First-principles data

| compound | space group | case | experimental value | functional | remark | result |
|---|---|---|---|---|---|---|
| α-V2O5 | Pmmn | +1.5% biaxial strain in the (100) plane | - | r2SCAN | - | hole effective mass (harmonic mean over directions) 2.921 m₀; ΔE vs. the undeformed cell 1.758 meV/atom; mean biaxial stress (tension positive) 1.773 GPa |
| GeO8Si2Sn | Pmmm | +2% (001) biaxial strain | - | rigid-ion Morse (force field) | - | ΔE vs. the undeformed cell 14.66 meV/atom; mean biaxial stress (tension positive) 11.91 GPa |
| h-BN | P63/mmc | -1.6% uniaxial strain along [0001] | unstrained BN (hexagonal, P63/mmc): band gap 6.4 eV (approximate) | PBE0@PBE | - | computed band gap 5.39 eV |
| C6Si5Sn | Pm | +0.75% (001) biaxial strain | - | GFN1-xTB (tight binding) | - | computed direct band gap 1.890 eV |
| hafnium tin sulfide (HfSnS4) | C2/m | -2.4% axial strain in the [001] direction | - | PBE+D3(BJ) | - | unit-cell parameter a 13.09 Å; unit-cell parameter b 3.643 Å; unit-cell parameter c 6.206 Å; crystal density 5.346 g/cm^3; mean nearest-neighbour (NN) spacing 2.551 Å; shortest Hf–X distance (X in the first shell) 2.539 Å |
| zinc indium selenide (ZnIn2Se4) | I-4 | +2.25% (001) biaxial strain | ZnIn2Se4 (I-4): electronic permittivity 6.84 (film, nanostructure, transmittance and reflectance) | PBEsol | doubtful | average ε∞ 8.126; directionally averaged long-wavelength refractive index 2.851 |
| Nb2Cr2CN | P4mm | - | - | PET-OMAD-S (machine-learned potential) | - | atomic volume 11.1 Å^3/atom |
| intermetallic Li2Pb | Fd-3m | - | - | PET-OMat-S (machine-learned potential) | - | compression modulus 26 GPa |
| lithium gallium tin arsenide (LiGaSn2As4) | I-4 | at 3 GPa | - | PBE | - | unit-cell parameter a 5.818 Å; unit-cell parameter c 11.79 Å; crystal density 5.109 g/cm^3; mean nearest-neighbour (NN) spacing 2.473 Å; mean distance d_avg of the 4 nearest atoms from the Ga site 2.471 Å |
| lead bismuth niobium oxide (Pb2BiNbO6) | Pmm2 | at 6 GPa | - | LDA | - | computed direct band gap 0.818 eV |
| L12 Ag3Au | Pm-3m | - | - | PBE | - | N(E) within ~0.2 eV of EF 0.260 states/eV per atom; VRH shear modulus G 31.77 GPa; aggregate Young's modulus Y (VRH) 86.72 GPa; elastic stiffness coefficient c11 126.8 GPa; elastic stiffness coefficient c12 96.87 GPa; elastic stiffness coefficient c44 52.24 GPa |
| SrCeO3 | P3m1 | - | - | MACE-MPA-0 (machine-learned potential) | - | elastic stiffness coefficient c11 144.6 GPa; elastic stiffness coefficient c12 115.2 GPa; elastic stiffness coefficient c13 62.58 GPa; elastic stiffness coefficient c33 111.2 GPa; elastic stiffness coefficient c44 52.15 GPa |